Simulation summary

1. Sm10FeCd3 (P63/mmc): DFT-PBE lattice parameter along the a axis 9.783 Å, cell length c 9.976 Å
2. GdFeCo3B (P6/mmm, #191): PBE+U lattice parameter along the a axis 5.082 Å, cell length c 6.798 Å
3. BiSbTe3 (C2): DFT (LDA) lattice parameter along the a axis 11.02 Å, lattice constant b 7.805 Å, cell length c 7.688 Å, density 7.551 g/cm3, average nearest-neighbor distance 2.934 Å, lattice parameter β (conventional cell) 108.3 °
4. Ge2SiN4 (P2_1/m, #11): DFT-PBE lattice parameter along the a axis 7.938 Å, lattice constant b 3.045 Å, cell length c 7.970 Å, density 4.547 g/cm3, average nearest-neighbor distance 1.788 Å, lattice parameter β (conventional cell) 119.6 °
5. TiWC (P3m1): DFT-PBEsol lattice parameter along the a axis 2.983 Å, cell length c 4.792 Å, density 10.96 g/cm3, average nearest-neighbor distance 2.104 Å, shortest W–neighbor distance in the first coordination shell 2.118 Å, maximum first-shell bond length around tungsten 2.118 Å
6. Pb3ZrTi2O9 (Cmmm): DFT (LDA) lattice parameter along the a axis 5.605 Å, lattice constant b 16.81 Å, cell length c 3.989 Å, density 8.420 g/cm3, average nearest-neighbor distance 2.073 Å
7. Cd4S3Se (Amm2, #38), under uniaxial strain of +3% in the [010] direction: DFT-PBE lattice parameter along the a axis 4.248 Å, lattice constant b 8.739 Å, cell length c 11.73 Å, density 4.767 g/cm3, average nearest-neighbor distance 2.591 Å, shortest Cd–neighbor distance in the first coordination shell 2.579 Å
8. ZrTiSi4 (F222), -2.4% uniaxial strain along [100]: DFT-PBE lattice parameter along the a axis 4.851 Å, lattice constant b 8.543 Å, cell length c 8.831 Å, density 4.563 g/cm3, average nearest-neighbor distance 2.602 Å, shortest Ti–neighbor distance in the first coordination shell 2.630 Å
9. ScAlO3 (R32, #155), under uniaxial strain of +1.5% in the [0001] direction: DFT-PBEsol lattice parameter along the a axis 5.046 Å, cell length c 13.77 Å, density 3.935 g/cm3, average nearest-neighbor distance 1.961 Å, shortest Sc–neighbor distance in the first coordination shell 2.012 Å, maximum first-shell bond length around scandium 2.197 Å [expt.: unstrained ScAlO3 (perovskite, Pnma): density 4.28 g/cm³]
10. CuIn (R-3m, #166), under 5 GPa: DFT-PBE lattice parameter along the a axis 3.097 Å, cell length c 12.56 Å, density 8.514 g/cm3, average nearest-neighbor distance 2.753 Å, shortest In–neighbor distance in the first coordination shell 2.753 Å, maximum first-shell bond length around indium 2.753 Å
11. Ni4ZnAl3 (P4/mmm, #123): DFT-PBEsol lattice parameter along the a axis 5.712 Å, cell length c 2.863 Å, density 6.774 g/cm3, average nearest-neighbor distance 2.466 Å
12. Ge3BiGaTe6 (R3m, #160), -1.2% (0001) biaxial strain: rev-vdW-DF2 lattice parameter along the a axis 4.145 Å, cell length c 63.33 Å, density 6.672 g/cm3, average nearest-neighbor distance 2.883 Å, shortest Ge–neighbor distance in the first coordination shell 2.809 Å, maximum first-shell bond length around germanium 3.185 Å
13. CsSbP2O8 (P-3), -0.8% uniaxial strain along [0001]: DFT-PBEsol lattice parameter along the a axis 4.860 Å, cell length c 9.134 Å, density 3.952 g/cm3, average nearest-neighbor distance 1.705 Å, shortest Cs–neighbor distance in the first coordination shell 3.106 Å, maximum first-shell bond length around cesium 3.106 Å [expt.: unstrained CsSbP2O8 (P-3): a = 4.825, c = 9.226 Å (293 K, diffraction)]
14. CdHgZnTe3 (P3m1, #156): DFT-PBEsol lattice parameter along the a axis 4.499 Å, cell length c 11.03 Å, density 6.541 g/cm3, average nearest-neighbor distance 2.721 Å
15. BaTiO3 (Amm2, #38), +3% (001) biaxial strain: DFT (LDA) lattice parameter along the a axis 4.053 Å, lattice constant b 5.773 Å, cell length c 5.538 Å, density 5.977 g/cm3, average nearest-neighbor distance 2.065 Å, shortest O–neighbor distance in the first coordination shell 1.863 Å [expt.: BaTiO3 (Amm2): a = 3.99, b = 5.669, c = 5.682 Å (diffraction, on the paper's own axes); unstrained BaTiO3 (P4mm): density 6 g/cm³ (300 K)]
16. Na4LuCrO5 (Cmcm, #63): PBE+U lattice parameter along the a axis 10.44 Å, lattice constant b 5.585 Å, cell length c 10.53 Å
17. SiGe (Cc, #9), -1% (010) biaxial strain: DFT-PBEsol lattice parameter along the a axis 7.784 Å, lattice constant b 15.79 Å, cell length c 6.737 Å, density 3.956 g/cm3, average nearest-neighbor distance 2.373 Å, shortest Ge–neighbor distance in the first coordination shell 2.383 Å
18. Sc12MnCoTe4 (P-62m), +1.5% biaxial strain in the (0001) plane: DFT-PBEsol lattice parameter along the a axis 7.738 Å, cell length c 7.403 Å, density 5.034 g/cm3, average nearest-neighbor distance 2.815 Å, shortest Co–neighbor distance in the first coordination shell 2.580 Å, maximum first-shell bond length around cobalt 2.580 Å
19. Ag3Cu2Cl5 (C2/m), -1% biaxial strain in the (010) plane: DFT-PBEsol lattice parameter along the a axis 13.03 Å, lattice constant b 4.133 Å, cell length c 8.779 Å, density 4.998 g/cm3, average nearest-neighbor distance 2.391 Å, shortest Cl–neighbor distance in the first coordination shell 2.276 Å
20. Tl2SrPbI6 (C2/m), -4.5% biaxial strain in the (001) plane: DFT-r2SCAN lattice parameter along the a axis 14.65 Å, lattice constant b 4.489 Å, cell length c 12.44 Å, density 5.952 g/cm3, average nearest-neighbor distance 3.263 Å, shortest I–neighbor distance in the first coordination shell 3.189 Å
21. RbLaZr2O6 (Amm2), +0.8% biaxial strain in the (001) plane: DFT-PBE lattice parameter along the a axis 8.455 Å, lattice constant b 5.934 Å, cell length c 5.912 Å, density 5.630 g/cm3, average nearest-neighbor distance 2.207 Å, shortest Zr–neighbor distance in the first coordination shell 2.071 Å
22. EuGeP2 (P3m1): DFT-PBEsol lattice parameter along the a axis 4.032 Å, cell length c 7.479 Å, density 4.519 g/cm3, average nearest-neighbor distance 2.429 Å
23. Sc2Nb2AuCu (Cm, #8), -1.5% (001) biaxial strain: DFT-PBEsol lattice parameter along the a axis 10.97 Å, lattice constant b 2.963 Å, cell length c 6.635 Å, density 8.469 g/cm3, average nearest-neighbor distance 2.703 Å, shortest Au–neighbor distance in the first coordination shell 2.798 Å
24. TaW4GeSi9 (I4mm), +0.5% biaxial strain in the (001) plane: DFT-PBE lattice parameter along the a axis 3.266 Å, cell length c 39.85 Å, density 9.702 g/cm3, average nearest-neighbor distance 2.625 Å, shortest Ta–neighbor distance in the first coordination shell 2.678 Å, maximum first-shell bond length around tantalum 2.698 Å
25. cubic ZnTe: DFT-PBE lattice parameter along the a axis 6.179 Å, density 5.433 g/cm3, average nearest-neighbor distance 2.676 Å [expt.: a = 6.1 Å (300 K), density 5.636 g/cm³ (cubic, single crystal, 298 K)]
26. TiTa3Co8 (P-4m2, #115): DFT-PBEsol lattice parameter along the a axis 4.678 Å, cell length c 6.616 Å, density 12.18 g/cm3, average nearest-neighbor distance 2.464 Å, shortest Ti–neighbor distance in the first coordination shell 2.741 Å, maximum first-shell bond length around titanium 2.844 Å
27. Ni3Sn2Bi2 (C2/m), +1.5% biaxial strain in the (001) plane: DFT-r2SCAN lattice parameter along the a axis 12.68 Å, lattice constant b 4.165 Å, cell length c 5.416 Å, density 10.06 g/cm3, average nearest-neighbor distance 2.667 Å, shortest Sn–neighbor distance in the first coordination shell 2.662 Å
28. CsCl-type RuAl, -0.75% (111) biaxial strain: DFT-PBEsol lattice parameter along the a axis 2.966 Å, density 8.150 g/cm3, average nearest-neighbor distance 2.561 Å, shortest Al–neighbor distance in the first coordination shell 2.561 Å, maximum first-shell bond length around aluminum 2.590 Å, lattice strain Δd/d0 of the (111) planes 0.501 % [expt.: unstrained RuAl (Pm-3m): a = 2.992 Å (diffraction); unstrained RuAl (B2, Pm-3m): density 7.95 g/cm³]
29. scotlandite (PbSO3), +2.25% (010) biaxial strain: DFT-PBEsol lattice parameter along the a axis 4.575 Å, lattice constant b 5.238 Å, cell length c 6.458 Å, density 6.410 g/cm3, average nearest-neighbor distance 1.750 Å, shortest O–neighbor distance in the first coordination shell 1.542 Å [expt.: PbSO3 (P21/m): a = 4.542, b = 5.333, c = 6.413 Å (single crystal, X-ray diffraction, on the paper's own axes); unstrained PbSO3 (scotlandite, monoclinic, P21/m): density 6.4 g/cm³ (calculated from X-ray cell)]
30. Li4Fe2O5 (C2/c, #15): PBE+U lattice parameter along the a axis 11.17 Å, lattice constant b 10.19 Å, cell length c 5.803 Å, lattice parameter β (conventional cell) 111.5 °
31. SnGeSi12 (R3m, #160): DFT-PBEsol lattice parameter along the a axis 3.902 Å, cell length c 67.19 Å, density 2.971 g/cm3, average nearest-neighbor distance 2.368 Å, shortest Sn–neighbor distance in the first coordination shell 2.500 Å, maximum first-shell bond length around tin 2.584 Å
32. LaB12Pb (P4/mmm, #123), -1% (001) biaxial strain: DFT-PBEsol lattice parameter along the a axis 4.119 Å, cell length c 8.355 Å, density 5.575 g/cm3, average nearest-neighbor distance 1.856 Å, shortest La–neighbor distance in the first coordination shell 3.028 Å, maximum first-shell bond length around lanthanum 3.033 Å